Computed values

## FeCo₄ in I4/m
MEAM (force field) results
volume per atom: 11.3 Å³/atom

## TaPd₂Ni in I4/mmm
SevenNet-0 (machine-learned potential) results
Voigt–Reuss–Hill shear modulus: 39.87 GPa
Young's modulus (Voigt–Reuss–Hill average): 112.0 GPa
single-crystal elastic constant C11: 226.2 GPa
single-crystal elastic constant C12: 211.3 GPa
single-crystal elastic constant C13: 160.0 GPa
single-crystal elastic constant C33: 260.4 GPa

## LaCeAu₂Sb₂Bi₂ in Pmm2, SL with (m, n) = (1, 1)
DFT (PBEsol) results
spin polarization near the Fermi level: 30.88 %
maximum local spin moment: 0.391 Bohr magnetons

## VW2Si3C6 in P3m1
PET-MAD-S 1.6 (machine-learned potential) results
volume per atom: 11.2 Å³/atom

## HfMn2As2 in I4/mmm
DFT (PBEsol) results
N(E) within ~0.4 eV of E_F: 0.861 states/eV per atom

## SnGeSi₆ in P222₁, SL with (m, n) = (2, 2)
DFT (PBEsol) results
volume per atom: 21.9 Å³/atom

## USbTe in P4/nmm
HSE06 hybrid DFT results
net magnetic moment μ: 0.94 μB per atom
expt.: saturation moment per atom 0.6433 μB (2 K, vibrating-sample magnetometry)

## MoAs₂ in P6₃/mmc
r2SCAN meta-GGA results
spectral reflectance at 589 nm: 45.40 %
n at 589 nm: 4.314
imaginary part of the refractive index at 589 nm: 1.836
n at 193 nm: 1.359
imaginary part of the refractive index at 193 nm: 2.570